Computed values

formula; symmetry; case; theory; remark; result; measured
La2Zr2O7; Fd-3m; -; r²SCAN; -; magnetic moment 0.00 μB/atom; -
CaMn5As4; P-3m1; -; r2SCAN, averaged at 300 K; -; direction-averaged hole mass 0.32 m₀; -
srilankite ZrTi2O6; -; -; HSE; -; theoretical band gap 4.85 eV; -
InSnO3F; Amm2; -; an independent-particle absorption spectrum (r2SCAN+rVV10, shifted to HSE06's gap); -; "birefringence at 589 nm 0.107; n(589 nm) 1.90; theoretical absorption onset offset E_onset − E_g 0.59 eV"; -
MoO3; Pc; -; r²SCAN; -; "volumetric mass density 4.42 g/cm3; decomposition energy ΔE_d (compound minus competing phases) 14 meV per atom; atomisation energy per atom 5.59 eV atom⁻¹"; "MoO3 (orthorhombic, Pnma): density 4.71 g/cm³; MoO3 (rhombic, Pnma): cohesive energy 5.5367 eV per atom (0 K)"
K4GeSi2Te6; C2; -; at 0 K, r2SCAN; -; "maximum r_ij^S 14.31 pm/V; clamped Pockels figure of merit n³r maximised over direction 268.2 pm/V; maximum clamped n³r/ε (ε along the applied field) 13.20 pm/V"; -
K3AgCl4; R3m; -; r²SCAN; -; "volumetric mass density 2.50 g/cm3; decomposition energy ΔE_d (compound minus competing phases) 34 meV per atom; atomisation energy per atom 3.13 eV atom⁻¹"; -
KAuF2; R-3m; -; r²SCAN; -; formation energy -1.86 eV atom⁻¹; -
SrTl3; Pm-3m; wavelength: 633, thickness: 10; GGA-PBE; -; "lowest plasma energy ħω_p over all polarisations 6.85 eV; R(633 nm) 85 %; −ε′/ε″ (633 nm) 2.70; L* value 92; a* (CIE 1976 L*a*b*) 1; b* component in CIE L*a*b* color space 7"; -
ReBeB2; P-6m2; -; r²SCAN; -; magnetic moment 0.00 μB/atom; -
Sr2SiP4; I-42d; -; r2SCAN+rVV10 with independent particles and HSE06's gap, at long wavelengths; -; "zero-frequency birefringence at the independent-particle level 0.214; static refractive index in the independent-particle approximation 2.96"; -
InBr; Pm-3m; -; r2SCAN+rVV10; -; magnetic moment 0.00 μB/atom; -
BeInGaF4; Pnma; -; r²SCAN; -; theoretical Kane parameter E_p for the transition across the lowest direct bandgap 0.06 eV; -
LaCu2Ge2; I4/mmm; -; GGA-PBEsol; -; room-temperature resistivity 13.9 μΩ·cm; -
Pb3O4; P42/mbc; -; r²SCAN; without LO-TO splitting; highest-frequency Γ mode without LO–TO splitting 561 cm⁻¹; highest zone-centre phonon 548 cm⁻¹ (minium, powder, 295 K, micro-Raman)
LaZnPb; P63/mmc; -; r²SCAN; -; "volumetric mass density 8.38 g/cm3; decomposition energy ΔE_d (compound minus competing phases) -58 meV per atom; atomisation energy per atom 3.40 eV atom⁻¹; density of states at the Fermi energy 0.09 per eV per atom"; -